VMo2B2 [Cmmm] by r2SCAN => mean interband ε2 from 800 to 2500 nm 41
ordered Ta2.5Nb2.5Ir [C2/m] by r2SCAN => volume 17.2 Å³/atom
La3Ni2Si4 [C2/m] by r2SCAN => unscreened plasma energy of free electrons 3.17 eV, least unscreened plasma energy over polarisations 2.15 eV, lowest plasmon 14.17 eV, sunlight absorbed by an opaque piece 46 %, daylight through a 10 nm film 29 %, width of hyperbolic range 0.00 eV
La3Ni4Sb4 [Immm] by r2SCAN => density 7.68 g/cm³
C16H18N2O9 [P1] by r²SCAN+rVV10 => elastic constant (C45) -4.4 GPa, elastic constant (C46) 2.1 GPa, elastic constant (C56) -1.0 GPa
YbMn2Sb2 [P-3m1] by r²SCAN+rVV10 => theoretical band gap 0.00 eV; vs experiment: band gap 0.4 eV (single crystal, thermal activation of resistance)
TeSeO4 [Cc] by r2SCAN => field gradient Vzz (Te) -47.7 ×10²¹ V/m², field gradient's asymmetry (Te) 0.16, field gradient Vzz (Se) -35.7 ×10²¹ V/m², field gradient's asymmetry (Se) 0.05
ScO (scandium monoxide) [P63/mmc] by r2SCAN => energy of formation -3.13 eV/atom
SrInI3 [Cmcm] by r²SCAN+rVV10 shifted to the HSE06 gap => onset of direct absorption at 1 per μm 3.77 eV, theoretical onset above band gap 0.28 eV, onset of direct absorption at 10 per μm 4.16 eV, direct absorption at 589 nm 0.00 per μm, efficiency of an ideal solar cell 0.5 μm thick by direct absorption 0.3 %
CuPd4Se8 [F-43m] by r2SCAN => bulk modulus 60 GPa
LiAg3Cl6 [Cmmm] by r2SCAN => mean Bader charge (Li) 0.94 e, mean Bader charge (Ag) 0.77 e, mean Bader charge (Cl) -0.54 e
CaCuScTe3 [Cmcm] by r²SCAN+rVV10 => elastic constant (C44) 0.0 GPa, elastic constant (C55) 26.9 GPa, elastic constant (C66) 34.8 GPa
La2Pt3GaSn4 [P-4m2] by r2SCAN => absorption of a small sphere in water (400 to 700 nm) 17 μm²/μm³, absorption of a small sphere in water (700 to 1350 nm) 6.3 μm²/μm³
Ca2Pd2Si [Immm] by r2SCAN => elastic constant (C44) 22.9 GPa, elastic constant (C55) 21.1 GPa, elastic constant (C66) 46.9 GPa
RhPt3Zn [Cmcm] by r2SCAN => theoretical band gap with spin-orbit coupling 0.00 eV
Sr2Ni4Sb3As [P-4m2], 121Sb Mössbauer spectrum by r2SCAN => mean isomer shift against InSb 1.34 mm/s
BaMg2AgGa [I4mm] by r2SCAN => wavelength (dip in reflectance) 600 nm, reflectance (dip in reflectance) 61 %
Mg2RhIn2 [I41/amd] by r2SCAN => mean Bader basin volume (Mg) 7.8 Å³, mean Bader basin volume (Rh) 29.0 Å³, mean Bader basin volume (In) 30.5 Å³
Rb2Tl2Cl5 [Ima2] by r²SCAN+rVV10 => states at the Fermi level per eV per atom of its element (Tl 6s) 0.22, states at the Fermi level per eV per atom of its element (Tl 6p) 0.029, states at the Fermi level per eV per atom of its element (Cl 3p) 0.096
Pt5Ge [C2/m] by r2SCAN => reflectance (450 nm) 57 %, reflectance (550 nm) 63 %, reflectance (633 nm) 65 %, reflectance (650 nm) 65 %
Sr2BiTiO6 [R-3] by r2SCAN => nearest neighbours (Ti–O) 1.97 Å, nearest neighbours (Bi–O) 2.21 Å, nearest neighbours (Sr–O) 2.51 Å
Ti3PtN [Imma] by r2SCAN => interband ε2 (0.5 eV) 42, interband ε2 (0.75 eV) 44, interband ε2 (1 eV) 35, interband ε2 (1.25 eV) 33, interband ε2 (1.5 eV) 26, interband ε2 (2 eV) 20
K3Y2US6 [C2/m] by r²SCAN+rVV10 => electron mass (along a) 0.40 m_e, electron mass (along b) 0.41 m_e, electron mass (normal to the ab plane) 0.71 m_e
CaPd6Au5 [Immm] by r2SCAN => unscreened plasma energy of free electrons 4.58 eV, least unscreened plasma energy over polarisations 4.31 eV, plasmonic quality −ε1/ε2 at 633 nm 0.24, sunlight absorbed by an opaque piece 39 %, daylight through a 10 nm film 26 %, width of hyperbolic range 0.00 eV
MgTiCo4 [F-43m] by r2SCAN => permittivity at 633 nm (ε1) -6.5, permittivity at 633 nm (ε2) 22
C9H17NO6 [P21] by r²SCAN+rVV10 => hole mass (at 18° from [101]) 2.8 m_e, hole mass (along [10−1]) 45 m_e
InGa2Sn2 [I4/mmm] by r2SCAN => interband ε2 (3 eV) 16, interband ε2 (5 eV) 2.7
NaCuPS4 [I4/mcm] by r2SCAN => mean Bader charge (Na) 0.89 e, mean Bader charge (Cu) 0.71 e, mean Bader charge (P) 1.55 e, mean Bader charge (S) -0.79 e
ZnCoGeO4 [P4122] by r²SCAN+U => field gradient Vzz (Zn) -2.44 ×10²¹ V/m², field gradient's asymmetry (Zn) 0.76, quadrupole coupling size (Zn) 7.21 MHz, highest NQR line (Zn) 1.98 MHz, field gradient Vzz (Co) -2.00 ×10²¹ V/m², field gradient's asymmetry (Co) 0.76
BaSrGaSi [Amm2] by r2SCAN => resistivity times mean free path along worst axis 237 ×10⁻¹⁶ Ω m²
K4(CO3)2·3H2O [C2/c] by r²SCAN+rVV10 => field gradient Vzz (C) 3.05 ×10²¹ V/m², field gradient's asymmetry (C) 0.16
Ca5As2 [P-1] by r²SCAN+rVV10 => states at the Fermi level per eV per atom of its element (Ca 3d) 0.10, states at the Fermi level per eV per atom of its element (As 4s) 0.002, states at the Fermi level per eV per atom of its element (As 4p) 0.030